DFT results

Calculations on TlLaCd2Se4 [P-3m1] (carriers: electrons) with a thermal average over PBEsol's bands (fitted to HSE06's) yield an electron conductivity mass m*_c from the HSE06 band structure of 0.179 m0. With r²SCAN+rVV10, we obtain for Ta2O11Se2 [R-3m, #166] a magnetization M of 0.00 μB/atom. Calculations on MgTi4InC2 [P-6m2] with DFT (r2SCAN) yield a D_calc of 4.81 g/cm^3, a decomposition energy (negative if stable) of 16 meV per atom and a total density of states (TDOS) at E_F of 0.48 per eV per atom. With DFT (r2SCAN), we obtain for SrKF3 [R3c, #161] an electronic contribution to the dielectric constant from r2SCAN of 1.95. Calculations on Lu2RuZn [Fm-3m] with r²SCAN+rVV10 yield an average volume per atom of 19.0 A^3/atom. With a learned potential, quasi-harmonic to first order, on a structure that the potential relaxed and DFT didn't, we obtain for calcium carbodiimide [Pnnm, #58] a MLIP-predicted c-axis CTE at 300 K of 13.2 ×10⁻⁶ K⁻¹. Calculations on tungsten(IV) sulfide [P-6m2, #187] with r²SCAN+D4 yield an E_f of -0.90 eV atom⁻¹. In the lab, WS2 (hexagonal, P63/mmc) shows a formation enthalpy of -259.4 kJ/mol (298 K). With a calculation of effective masses (r²SCAN on HSE06's structure, without spin-orbit coupling), we obtain for Sn3TiBa4O12 [Im-3m, #229] a smallest principal effective mass of holes of 2.08 m0, a maximum eigenvalue of the hole effective-mass tensor of 2.08 m0, a vertical energy spacing from the valence band edge to the next band below of 0.00 eV, a smallest splitting between the lowest and next conduction bands near the conduction band minimum of 0.47 eV, a smallest separation ΔE_min to the next band for near-edge hole states of 0.00 eV and a splitting between the spin-up and spin-down conduction band minima of 0.00 eV. With r²SCAN+rVV10, we obtain for caesium tin chloride [R3m, #160] a frequency of the lowest-lying optical mode of 30 1/cm, a highest zone-centre phonon wavenumber with the longitudinal-optical (LO) correction of 240 1/cm and a frequency of Cs vibrating in phase with its periodic images of 32 1/cm. Calculations on GaAsO4 [C2221] with hybrid DFT (HSE06) yield a calculated VBM–CBM gap of 5.50 eV. Calculations on PdLi3Si [P6_3/mmc, #194] with DFT (r2SCAN) yield a D_calc of 3.44 g/cm^3, a decomposition energy (negative if stable) of 43 meV per atom and a total density of states (TDOS) at E_F of 0.22 per eV per atom. With vdW-DF3-opt2, we obtain for KIF6 [R-3] an E_f of -2.05 eV atom⁻¹. Calculations on AlSc2Ge [Fm-3m, #225] with DFT (PBEsol) yield an E_f of -0.49 eV atom⁻¹. With hybrid DFT (HSE06), we obtain for TlKRb2Cl4 [R-3m, #166] a calculated E_g^dir of 5.69 eV. Calculations on AgCuLa2I [P-6m2, #187] with r²SCAN+rVV10 yield an E_f of -0.63 eV atom⁻¹. Calculations on LiCu2NbS4 [P-42m] with r²SCAN+rVV10 yield an E_f of -0.88 eV atom⁻¹. Calculations on SnNb4B2S [P-6m2, #187] with DFT (r2SCAN) yield an average volume per atom of 15.3 A^3/atom. Calculations on Nb3TaB4O16 [P-4m2, #115] (temperature: 300, grain: 20) with DFT (r2SCAN) yield a r2SCAN Boltzmann-transport lattice thermal conductivity κ_l along the best-conducting direction at 300 K of 41.74 W/m-K, a r2SCAN-BTE orientationally averaged lattice thermal conductivity at 300 K in the isotopically pure limit of 34.87 W/m-K, a four-phonon scattering rate of heat-carrying phonons normalized to their total rate at 300 K (Boltzmann equation, r2SCAN functional) of 3 % and a Λ_50 at 300 K (phonon BTE, r2SCAN) of 157.1 nm. Calculations on Al2Nb3ZrC2 [P3m1, #156] with DFT (PBEsol) yield a magnetization M of 0.00 μB/atom. Calculations on Hg2Sr [Imma, #74] with DFT (r2SCAN) yield a D_calc of 9.51 g/cm^3, a decomposition energy (negative if stable) of -56 meV per atom and a total density of states (TDOS) at E_F of 0.62 per eV per atom. With hybrid DFT (HSE06), we obtain for MoLuSrH7 [P3m1, #156] a calculated VBM–CBM gap of 1.81 eV. Calculations on lead chloroplatinate [R-3m, #166] with r²SCAN+rVV10 yield an E_f of -0.93 eV atom⁻¹. Calculations on Mg2LuSbO6 [R3, #146] with hybrid DFT (HSE06) yield an average volume per atom of 11.4 A^3/atom. Calculations on Li2CO3 [Cmc21] with hybrid DFT (HSE06) yield a calculated E_g^dir of 7.43 eV. When Li2CO3 (C2/c) is measured, the optical gap is 7.5 eV (roughly, between 7.1 and 7.6 eV by the onset's assumed shape, at 295 K, by reflection electron energy loss spectroscopy). Calculations on HgLi3N [Pm-3m, #221] with r²SCAN+rVV10 yield a D_calc of 6.00 g/cm^3, a decomposition energy (negative if stable) of 68 meV per atom, an atomisation energy per atom of 2.43 eV atom⁻¹ and a total density of states (TDOS) at E_F of 0.05 per eV per atom. Calculations on bismuth(III) chloride [P6_3/m, #176] (NM calculation) with r²SCAN+rVV10 yield an average volume per atom of 25.1 A^3/atom. As measured, BiCl3 (Pna21) has a volume of 27.58 Å³/atom (diffraction). With r²SCAN+U, we obtain for trilithium hexafluoroferrate [R3, #146] (remark: the magnetic order is undecided) a maximum magnetic moment on an individual atom of 4.07 Bohr magnetons, a μ_0M_s of 0.00 T and a FM stabilisation energy against the most favourable competing order of 0.0 meV per magnetic atom. With DFT (r2SCAN), we obtain for Al2BP3O12 [P1, #1] a D_calc of 2.44 g/cm^3, a decomposition energy (negative if stable) of 26 meV per atom and an atomisation energy per atom of 5.91 eV atom⁻¹. With DFT (r2SCAN), we obtain for AlInPt [R-3m, #166] a hyperbolic bandwidth of 0.00 eV, a CIELAB chroma of 40, a CIE L* of 89, a red–green coordinate a* of -4, a colour coordinate b* of 40 and a minimum plasma frequency over polarization directions of 7.62 eV. Calculations on calcium imide [R3m, #160] with DFT (PBEsol) yield a calculated E_g^dir of 2.48 eV. With hybrid DFT (HSE06), we obtain for Na2SbAsSe4 [C2] a calculated E_g^dir of 1.15 eV. Calculations on TcZr2Y2H6 [I4/mmm, #139] with DFT (r2SCAN) yield a magnetization M of 0.00 μB/atom.